Calculated properties

| formula | symmetry | case | theory | remark | result | observed |
|---|---|---|---|---|---|---|
| CsAgO₂ | C2/c, No. 15 | - | HSE | - | volume per atom 24.9 Å^3/atom | - |
| Sr3MgO | Pm-3m | - | r²SCAN | - | enthalpy of formation -1.15 eV per atom | - |
| WS2 | R-3m | - | r2SCAN+rVV10 | - | volume per atom 18.0 Å^3/atom | WS2 (R3m): volume 17.74 Å³/atom (diffraction) |
| TiPdAuIn | F4̄3m, No. 216 | - | r²SCAN | - | enthalpy of formation -0.49 eV per atom | - |
| KLaF₄ | P4/mmm, No. 123 | - | r²SCAN | - | lowest optical-branch frequency at the BZ center (negative for an imaginary mode) 124.0 cm^-1; mean phonon thermal conductivity κph at a temperature of 300 K 5.123 W/(m·K); κph(300 K) perpendicular to the c axis 6.339 W/(m·K); c-axis κ_lat at 300 K 2.690 W/(m·K); direction-averaged lattice contribution to the thermal conductivity at 300 K with every element isotopically pure 5.128 W/(m·K) | - |
| Mg₆SSe₂Te₃ | Pm, No. 6 | under biaxial strain of +2.4% in the (100) plane | DFT-LDA | - | calculated Eg^dir 2.039 eV | - |
| Zr₃RhIn₃Ge₂ | P6̄2m, No. 189 | - | HSE | - | calculated energy band gap 0.00 eV | - |
| Cd6TiO8 | Fm-3m | - | SevenNet-0 (machine-learned potential) | - | lowest optical-branch frequency at the BZ center (negative for an imaginary mode) 53.11 cm^-1 | - |
| D022 VAl₃ | - | under biaxial strain of +0.5% in the (110) plane | HISS | - | lowest optical-branch frequency at the BZ center (negative for an imaginary mode) 231.9 cm^-1 | - |
| Tl₃ClBr₂ | Immm, No. 71 | - | DFT-LDA | - | enthalpy of formation -0.96 eV per atom | - |
| hexagonal InFeO₃ | - | P = 6 GPa | MACE-MPA-0 (machine-learned potential) | not the ground state; without LO-TO splitting | highest optical phonon frequency at Γ 563 cm^-1 | - |
| YInOSe₂ | P4/nmm, No. 129 | - | HSE | - | enthalpy of formation -1.92 eV per atom | - |
| Ca₂NI | P6₃/mmc, No. 194 | under biaxial strain of +3% in the (101̄0) plane | r²SCAN | - | calculated energy band gap 2.70 eV | - |
| SnGeS₄ | Pc, No. 7 | - | GGA-PBEsol | - | average electronic part of the relative permittivity 6.309; long-wavelength index of refraction (isotropic average) 2.512 | - |
| ReFe2In | Fm-3m | - | r²SCAN | doubtful | c11 112.2 GPa; c12 187.3 GPa; c44 9.21 GPa | - |
| MgCdSeS | P1, No. 1 | - | r²SCAN | doubtful | hole effective mass mh* harmonically averaged over directions 0.599 mₑ | - |
| Hf₂NbSi | P4/mmm, No. 123 | in the Hf₂NbGa lattice | r²SCAN | - | (ρλ)_ab 10.40 10⁻¹⁶ Ω m² | - |
| Ba2Au2Sn | C2/m | - | GGA-PBEsol | - | electronic density of states near the Fermi level (within about 0.4 eV) 0.442 states/eV per atom | - |
| NiWF₆ | R3̄, No. 148 | - | r2SCAN+SOC | - | magnetization M 0.01 μB per atom | - |
| Cs₂Na₂OIBr | I4mm, No. 107 | - | MACE-MPA-0 (machine-learned potential) | - | lowest optical-branch frequency at the BZ center (negative for an imaginary mode) 32.26 cm^-1 | - |
| NbAu5 | Cmmm | -2.4% uniaxial strain along [001] | r²SCAN | without LO-TO splitting | highest optical phonon frequency at Γ 167 cm^-1 | - |
| half-Heusler NbIrSn | - | - | PET-OMAD-S (machine-learned potential) | - | incompressibility 180 GPa | - |
| BiInO3 | Pna21 | +2.4% biaxial strain in the (001) plane, other dimensions held | HSE | - | calculated Eg^dir 4.134 eV | - |
| LaPdAg2 | R3m | on the lattice of LaPdCu2 | AM05 | - | electronic density of states near the Fermi level (within about 0.2 eV) 0.450 states/eV per atom; Fermi-surface average of vF 5.237 10⁵ m/s | - |
| Mg₄PdGa | I422, No. 97 | - | GGA-PBEsol | without LO-TO splitting | highest optical phonon frequency at Γ 265 cm^-1 | - |
| HfMo₂Se₂Te₄ | P6̄m2, No. 187 | - | rVV10 | - | enthalpy of formation -0.47 eV per atom | - |
| B2 AuMg | - | under biaxial strain of +2.25% in the (001) plane | HSE12+SOC | doubtful: the k-mesh, or the interpolation on it, may be too coarse | strain energy per atom 6.529 meV atom⁻¹; avg. in-plane stress (+ = tension) 2.912 GPa | - |
| MoZn₂Ga | P4/mmm, No. 123 | - | vdW-DF2 | - | incompressibility 100 GPa | - |
| Cu₂In₂SeSTe₂ | C2, No. 5 | - | MACE-MPA-0+D3(BJ) (machine-learned potential) | - | enthalpy of formation -0.31 eV per atom | - |
| CdZn4Se4Te | Imm2 | - | PET-MAD-S 1.6 (machine-learned potential) | - | enthalpy of formation -0.78 eV per atom | - |
| L12 TiAl₃ | Pm3̄m, No. 221 | under biaxial strain of +1% in the (001) plane | HSE | - | electronic density of states near the Fermi level (within about 0.2 eV) 0.499 states/eV per atom; Fermi-surface average of vF 5.794 10⁵ m/s; strain energy per atom 1.952 meV atom⁻¹; avg. in-plane stress (+ = tension) 2.135 GPa | - |
| SnGeSe₄ | C2/m, No. 12 | - | rVV10 | - | enthalpy of formation -0.18 eV per atom | - |